First-principles data

crystal	space group	system	method	remark	top zone-centre optical mode [1/cm]	observed
Sr3As2	P-3m1	-	PET-MAD-S 1.6 (machine-learned potential)	doubtful: it relaxed to a cell whose proportions differ from the given one's by over 8%; without LO-TO splitting	169	-
Mg2CdZnO4	R3m, rhombohedral	-	r2SCAN meta-GGA	without LO-TO splitting	610	-
Sc3PdGa3Ge2	P-62m, hexagonal	-	GGA-PBEsol	without LO-TO splitting	259	-
B2 ZnMn	Pm-3m, cubic	-	r2SCAN meta-GGA	without LO-TO splitting	218	-
Ta2NiIrPt2Zn2	C222, orthorhombic	biaxial ε∥ = +1.6%, (001) plane	r2SCAN meta-GGA	without LO-TO splitting	225	-
PdAl	P2_13, cubic	biaxial ε∥ = +1%, (001) plane	GGA-PBEsol	without LO-TO splitting	340	-
BeCdSeTe	Pmm2	+1.5% uniaxial strain along [001]	GGA-PBEsol	without LO-TO splitting	469	-
RuPdP	F-43m, cubic	-	r2SCAN meta-GGA	without LO-TO splitting	320	-
Ga2Se2S	Cm, monoclinic	-	r2SCAN+D3(BJ)	without LO-TO splitting	355	-
scheelite-type SrMoO4	I41/a	+1.5% biaxial strain in the (100) plane	GGA-PBEsol	without LO-TO splitting	885	unstrained SrMoO4 (I41/a): highest zone-centre phonon = 888 cm⁻¹ (spontaneous Raman)
KBrCl2	R-3m	+4.5% shear strain between [1-100] and [0001]	GGA-PBEsol	without LO-TO splitting	273	-
In3AlSe6	R3	+0.75% biaxial strain in the (0001) plane	r2SCAN meta-GGA	without LO-TO splitting	248	-
Al2InGaPSb3	Amm2, orthorhombic	-	r2SCAN meta-GGA	without LO-TO splitting	356	-
In4AsSb3	R3m	-	MACE-MPA-0 (machine-learned potential)	without LO-TO splitting	192	-
LaHfNbO6	P-31c	+0.5% biaxial strain in the (0001) plane	GGA-PBEsol	without LO-TO splitting	704	-
Cd3HgS2Te2	P3m1, trigonal	[0001] axis strained uniaxially by -1%	r2SCAN meta-GGA	without LO-TO splitting	277	-
CsNaMg2As2	P4mm, tetragonal	-	HSE06 hybrid DFT	without LO-TO splitting	303	-
vanadium diphosphide (VP2)	C2/m, monoclinic	+1.6% uniaxial deformation along [001], cell otherwise fixed	r2SCAN meta-GGA	without LO-TO splitting	435	-
NbRh2Hg	I4/mmm, tetragonal	biaxial ε∥ = +1%, (001) plane	SevenNet-l3i5 (machine-learned potential)	doubtful: it relaxed to a cell whose proportions differ from the given one's by over 8%; without LO-TO splitting	162	-
Na2Li2Cd2Se3S	C2, monoclinic	-	PET-MAD-S 1.6 (machine-learned potential)	without LO-TO splitting	376	-
Mg2Cd3S5	R3m, rhombohedral	biaxial ε∥ = +0.75%, (0001) plane	r2SCAN meta-GGA	without LO-TO splitting	389	-
Hf2CuGe	P4/mmm, tetragonal	-	HSE06 hybrid DFT	without LO-TO splitting	209	-
Hf2WB2	P4/mbm	-	PET-MAD-S 1.6 (machine-learned potential)	without LO-TO splitting	583	-
NaNCO	Cmcm, orthorhombic	-	rVV10	without LO-TO splitting	2154	-
In2GaAl3As6	P3m1	-	GGA-PBEsol	without LO-TO splitting	367	-
TiCo3Ga4	P4/mmm, tetragonal	in the unit cell of MnCo3Ga4	r2SCAN meta-GGA	doubtful: a control may not isolate what it is meant to, or may not be quite as described; without LO-TO splitting	298	-
lithium hexafluorotantalate (LiTaF6)	C2/m, monoclinic	in the unit cell of LiVF6	GGA-PBEsol	without LO-TO splitting	707	-
InAlAsSb	P222_1, orthorhombic	-	HSE06 hybrid DFT	without LO-TO splitting	333	-
A15 V3As	Pm-3n, cubic	-	BEEF-vdW	without LO-TO splitting	304	-
CdPd2Cu	Fm-3m, cubic	-	AM05	without LO-TO splitting	203	-
BaB2GeO6	R-3	-0.75% uniaxial strain along [0001]	GGA-PBEsol	without LO-TO splitting	1223	-
BeZn3O4	I-42m, tetragonal	under 5 GPa	GGA-PBEsol	without LO-TO splitting	709	-